[HISS] Bi₂Ge₂Te₅ (R3m): calculated largest energy gap near the Fermi level = 0.519 eV, calculated E_LUMO − E_HOMO = 0.519 eV
[r2SCAN] Si₂VZr₂ (P4/mbm), (100) slab, 9.9 Å thick layer: surface energy = 2.22 J/m^2
[rVV10] BaLaSb (I4/mmm), neutral N at an interstitial site (Nᵢ), 30-atom supercell: average DOS within approximately ±0.4 eV of the Fermi level = 1.086 states/eV per atom
[r²SCAN+rVV10] phi-AgIn₂ (remark: doubtful): average DOS within approximately ±0.4 eV of the Fermi level = 0.339 states/eV per atom
[r²SCAN+SOC] CTe₂Y₄ (C2/m), (001) slab, 21.8 Å thick layer (remark: doubtful: it includes the strain energy of another functional's geometry): surface energy = 0.53 J/m^2
[BEEF-vdW] Ca2PdAu (Fm-3m), (110) surface, 10.0 Å film: calculated energy band gap = 0.00 eV
[rMS-RPBEl] Co₅Ir₃Ni₂ (P3m1), substitutional Au impurity at the Ir site (AuIr) (next to 9 Ir and 3 Ni), dopant: Au, 16.7%: average DOS within approximately ±0.4 eV of the Fermi level = 1.016 states/eV per atom, spin polarization near the Fermi level = -36.38 %, total spin moment per cell = 21.71 μB, largest local spin magnetic moment μ_spin = 2.018 μB
[HSEsol] KPrTe2 (R-3m), (11-20) surface, 4.6 Å film: net magnetization = 0.50 μ_B/atom
[HSE06] PSU (P4/nmm), neutral S antisite on the P site (SP), 24-atom supercell: total spin moment per cell = 18.58 μB, largest local spin magnetic moment μ_spin = 2.153 μB
[r2SCAN] Pt₄Si₄Ti₃ (C2/m), substitutional As impurity at the Si site (AsSi) (next to 6 Pt and 3 Ti), 1 out of 12: a-axis lattice constant = 7.833 Å, unit-cell parameter b = 12.66 Å, unit cell dimension c = 3.913 Å, mean distance between the dopant and its 9 nearest neighbours = 2.637 Å, change in average atomic volume = 0.923 %
[MACE-MPA-0 (machine-learned potential)] NO₂SrTa (I4cm), substitutional S impurity at the N site (SN), 1 out of 8: substitutional energy = 0.54 eV
[LAK] S₄SnZr (Pmc2₁), 2D sheet, thickness 1 layer: EA = 6.05 eV
[TPSS] Pb2CdS3 (Immm), (100) surface, 8.0 Å film: calculated energy band gap = 1.48 eV
[HSE06] GeLaPtSi (P2₁/m): average DOS within approximately ±0.4 eV of the Fermi level = 0.297 states/eV per atom
[v2-sregTM] Ti4WIn3 (P4/mmm), neutral W-on-In antisite (13-fold site), 32-atom cell: average DOS within approximately ±0.4 eV of the Fermi level = 0.760 states/eV per atom
[AM05] zinc-blende lithium chloride, substitutional Zn impurity at the Li site (ZnLi), 1 out of 27: total spin moment per cell = 0.999 μB, largest local spin magnetic moment μ_spin = 0.355 μB
[SG4] CaLa₄N₄ (I4/m), (001) slab, 10.5 Å thick layer: average DOS within approximately ±0.2 eV of the Fermi level = 0.505 states/eV per atom
[r2SCAN] rock-salt indium phosphide, substitutional Pd impurity at the In site (PdIn), 1 out of 16: a-axis lattice constant = 5.466 Å, mean distance between the dopant and its 6 nearest neighbours = 2.507 Å, change in average atomic volume = -1.453 %
[LDA] O₃Sn₂Zn (Pmn2₁), 2D sheet, thickness 1 layer: valence band maximum below the vacuum level = 5.62 eV
[AM05] Li₂MgSe₄Zr (P2/m): harmonic average of the effective mass of holes over crystal directions = 0.390 m0
[LDA] IrRu (I4₁/amd), (110) slab, 6.7 Å thick layer: work function Φ = 4.59 eV
[r2SCAN] Cu₃Ga₄La (P4/mmm), neutral missing Cu atom (VCu) (5-fold site), 32-atom supercell: average outward movement of the atoms coordinating the defect site = 0.016 Å, maximum host-atom displacement = 0.266 Å
[PBEsol+DMFT] Co₇Fe (P-6m2), substitutional Al impurity at the Co site (AlCo) (site 3 of 4), dopant: Al, 14.3%: maximum dynamically screened moment of a d shell in the paramagnetic state = 1.874 μB, maximum equal-time d-shell moment = 2.446 μB
[HSE06] ordered BaZr₀.₅Ti₀.₅O₃ (P4mm), substitutional Fe impurity at the Ti site (FeTi), 1 out of 4: calculated largest energy gap near the Fermi level = 2.046 eV, calculated E_LUMO − E_HOMO = 2.046 eV, total spin moment per cell = 4 μB, largest local spin magnetic moment μ_spin = 3.392 μB; vs measured: undoped BaZr0.5Ti0.5O3 (alloy, Pm-3m): band gap 3.3 eV (diffuse reflectance)